Calculated properties

FePt3Pd12 in P4/mmm, at 5 GPa / PBEsol / volume 14.2 Å³ per atom
rhombohedral AgIn₂F₇ in R3̄m, rhombohedral / SevenNet-0 (machine-learned potential) (remark: without LO-TO splitting) / highest zone-center phonon 537 cm⁻¹
Pb4MgS3Se2 in I4mm, +4.5% shear strain between [100] and [001] / SCAN+rVV10 (remark: doubtful: the cells may differ in a second way, such as a distortion that only some of them made, so their differences needn't come from the stated change) / calculated band gap 0.83 eV
orthorhombic W₄Ir₂PtAg in Pmm2, orthorhombic, -1% biaxial strain in the (001) plane / r2SCAN / density of states within about 0.2 eV of the Fermi level 0.499 states/eV per atom / energy relative to the unstrained cell 6.296 meV/atom / mean in-plane stress, positive in tension -6.634 GPa
monoclinic Hf₅S₂Se₈ in C2/m, monoclinic / rev-vdW-DF2 / volume 24.4 Å³ per atom
orthorhombic Ge₃Se₂S in Amm2, orthorhombic, -0.8% biaxial strain in the (001) plane / vdW-DF-C09 / density of states within about 0.2 eV of the Fermi level 0.079 states/eV per atom
rhombohedral Hf₂GaC in R3m, rhombohedral / PBEsol / formation energy -0.78 eV per atom
tetragonal YOs₂Ge₂ in I4/mmm, tetragonal / PBEsol / bulk modulus 164 GPa
L12 CrPd3 in Pm-3m, +1.6% biaxial strain in the (001) plane / HSE06 (remark: doubtful) / energy relative to the unstrained cell 3.552 meV/atom / mean in-plane stress, positive in tension 0.917 GPa
cubic Hg₃PbTe₄ in P4̄3m, cubic / PBEsol+D3(BJ) / volume 36.2 Å³ per atom
orthorhombic RuP in Pnma, orthorhombic, at 12 GPa / r2SCAN / longest distance from P to its first shell of neighbours 2.677 Å / change in volume -5.076 %
Ru3Ni in P4/mmm / PET-OMat-S (machine-learned potential) / volume 13.1 Å³ per atom
C15 UAl₂, +3% uniaxial strain along [001] / PBEsol / density 8.596 g/cm³ / mean distance to the nearest neighbour 2.840 Å / shortest distance from Al to its first shell of neighbours 2.682 Å / longest distance from Al to its first shell of neighbours 2.727 Å / mean transverse strain -0.311 %; vs measured: unstrained UAl2 (Fd-3m): density = 8.1 g/cm³ (293 K)
tetragonal ZrTiO₄ in I4₁md, tetragonal, at 9 GPa / PBEsol (remark: without LO-TO splitting) / highest zone-center phonon 834 cm⁻¹; vs measured: ZrTiO4 (zirconium titanate, Zr/Ti disordered, Pbcn) at ambient pressure: highest zone-centre phonon = 790 cm⁻¹ (powder, Raman spectroscopy)
rhombohedral BaNiCl₆ in R3̄m, rhombohedral, at 2 GPa / PBEsol / reflectance at 589 nm 22.91 % / refractive index at 589 nm 1.467 / extinction coefficient at 589 nm 1.235 / refractive index at 193 nm 2.242 / extinction coefficient at 193 nm 0.396
cubic La₆GdSe₈ in Fm3̄m, cubic / PBEsol / bulk modulus 65 GPa